Simulation summary

We ran r2SCAN+U on β-Co2As2O7 (C2/m) and found that its largest spin moment within a sphere is 2.63 μB.
We ran r2SCAN on ScFe3C (Pm-3m) and found that its largest spin moment within a sphere is 2.02 μB.
When monoclinic MnIn₂Cr₂S₆ (manganese indium chromium sulfide) (C2/m, #12) is calculated with r2SCAN, the largest spin moment within a sphere is 4.21 μB.
When ZnCoPu2O8 (Cmmm) is calculated with r2SCAN+U, the largest spin moment within a sphere is 2.51 μB.
We ran r2SCAN+U on cubic Cu₃As₄O₆F₆ (I23, #197) and found that its largest spin moment within a sphere is 0.78 μB.
When tetragonal Sc-Mg-Zr-Ti compound ScMgZrTi (P4mm, #99) is calculated with r2SCAN, the largest spin moment within a sphere is 0.37 μB.
When monoclinic Pb₂Ni(PO₄)₂ (P2₁/c, #14) is calculated with r2SCAN+U, the largest spin moment within a sphere is 1.72 μB and the best other order less best altermagnet is -1.2 meV per magnetic atom.
When monoclinic Sr₂CoSbO₆ (P2₁/c, #14) is calculated with r2SCAN+U, the largest spin moment within a sphere is 2.99 μB, the mean spin splitting in the top 1 eV of filled states is 0.016 eV, the mean spin splitting in the bottom 1 eV of empty states is 0.001 eV and the best other order less best altermagnet is 5.7 meV per magnetic atom.
When orthorhombic Ag₂FeF₅ (silver iron fluoride) (Immm, #71) is calculated with r2SCAN+U, the largest spin moment within a sphere is 4.06 μB.
When Sc8Sn2Te (C2/m) is calculated with r2SCAN, the largest spin moment within a sphere is 0.19 μB.
When BiCmO2Cl2 (P4mm) is calculated with r2SCAN, the largest spin moment within a sphere is 6.42 μB.
When tetragonal V-Ir-Pd compound V₂IrPd (P4/mmm, #123) is calculated with r2SCAN, the largest spin moment within a sphere is 0.69 μB, the mean spin splitting in the top 1 eV of filled states is 0.093 eV, the mean spin splitting in the bottom 1 eV of empty states is 0.11 eV, the largest spin polarisation of a current is 9 % and the best other order less best altermagnet is 4.4 meV per magnetic atom.
We ran r2SCAN on Co3RhSb4 (P2/m) and found that its largest spin moment within a sphere is 0.97 μB.
When Sr2CoTeO6 (P21/c) is measured, the ordered moment is 2.25 μB (for Co, 4 K, neutron powder diffraction). We ran r2SCAN+U on monoclinic Sr₂CoTeO₆ (P2₁/c, #14) and found that its largest spin moment within a sphere is 2.61 μB and its best other order less best altermagnet is -1.1 meV per magnetic atom.
We ran r2SCAN on MnFe (P4/nmm) and found that its largest spin moment within a sphere is 3.49 μB.
When cubic La-Cr-Ga compound La₄CrGa₁₂ (Im3̄m, #229) is calculated with r2SCAN, the largest spin moment within a sphere is 3.68 μB.